Calculated properties

At the r2SCAN level, B6Co2Y (Cmmm) shows a V/N of 8.9 A^3/atom. According to r2SCAN, CScTc3 (Pm-3m) has a V/N of 14.0 A^3/atom. According to r2SCAN, HfMnSb2 (P-3m1) has a V/N of 23.4 A^3/atom. At the r2SCAN level, rhombohedral O12S3V2 shows a V/N of 12.9 A^3/atom. At the r2SCAN level, LuSnTi (I4/mmm) shows a V/N of 23.2 A^3/atom. According to r2SCAN, BaV6O11 (P63/mmc) has a V/N of 10.7 A^3/atom. At the r2SCAN level, Ge2Li3Ni5 (R-3m) shows a V/N of 11.0 A^3/atom. According to r2SCAN, As2GaLi3 (I-42d) has a V/N of 17.9 A^3/atom. According to r2SCAN+U, Ca4NiO5 (P21/m) has a V/N of 12.7 A^3/atom. At the PBE level, Li3P4U3 (I-43d) shows a V/N of 17.1 A^3/atom. At the r2SCAN level, As2BaRh2 (P3221) shows a V/N of 21.7 A^3/atom. At the r2SCAN level, Sc6PuO12 (R-3) shows a V/N of 11.8 A^3/atom. According to r2SCAN, Na7CuF9 (R3m) has a V/N of 12.4 A^3/atom. According to r2SCAN+U, RbTi2F7 (P4/mmm) has a V/N of 16.4 A^3/atom. According to r2SCAN, Al3Co8Fe5 (Pm-3m) has a V/N of 11.4 A^3/atom. At the r2SCAN level, TlPt2Se3 (P-3m1) shows a V/N of 24.2 A^3/atom. According to r2SCAN, ClOYb (R-3m) has a V/N of 19.0 A^3/atom. According to r2SCAN, O6OsRuV (P42nm) has a V/N of 10.4 A^3/atom. At the r2SCAN level, Mn3Au11 (C2/m) shows a V/N of 17.0 A^3/atom. As measured, AuPb2 (I4/mcm) has a volume of 25.13 Å³/atom (diffraction). At the r2SCAN level, AuPb2 (I4/mcm) shows a V/N of 26.2 A^3/atom. Experimentally, F2Mn (P42/mnm) has a volume of 13.10 Å³/atom (diffraction). At the r2SCAN+U+rVV10 level, F2Mn (Pa-3) shows a V/N of 11.9 A^3/atom. In the lab, AuITe (P21/c) shows a volume of 32.36 Å³/atom (diffraction). According to vdW-DF-cx, AuITe (P21/c) has a V/N of 32.3 A^3/atom. When PbSeO3 (P21/m) is measured, the volume is 16.00 Å³/atom (diffraction). According to PBE, PbSeO3 (Cc) has a V/N of 18.1 A^3/atom. At the r2SCAN level, CoCu2O4 (Fd-3m) shows a V/N of 9.9 A^3/atom.